Simulation summary

compound	space group	method	remark	result	experiment
ilmenite iron titanium trioxide	-	PBEsol, under hydrostatic pressure	-	bulk modulus 203 GPa	bulk modulus = 170 GPa (ilmenite, 298 K)
TiRh	P4/mmm	LDA	-	magnetic moment 0.0 μB/atom	-
NiCO3	R-3c	PBE+D3	D3 may have made this false	formation energy -1.1 eV/atom	formation enthalpy = -694.5 kJ/mol (298.15 K)
argyrodite (Ag8GeS6)	-	LAK	-	volume 22 Å³/atom	volume = 19.99 Å³/atom (diffraction)
chromium heminitride (Cr2N)	P-31m	optB88-vdW	-	lattice constant a 4.775 Å; lattice constant c 4.459 Å	a = 4.805, c = 4.479 Å (hexagonal, 298 K)
reedmergnerite (NaSi3BO8)	-	vdW-DF2	-	computed least direct gap 5.08 eV	-
CsVO3	Pbcm	PBEsol	-	computed least direct gap 3.12 eV	-
zinc-blende CdSe	F-43m	vdW-DF-cx	-	lattice constant a 6.105 Å	a = 6.05 Å (sphalerite, 298 K)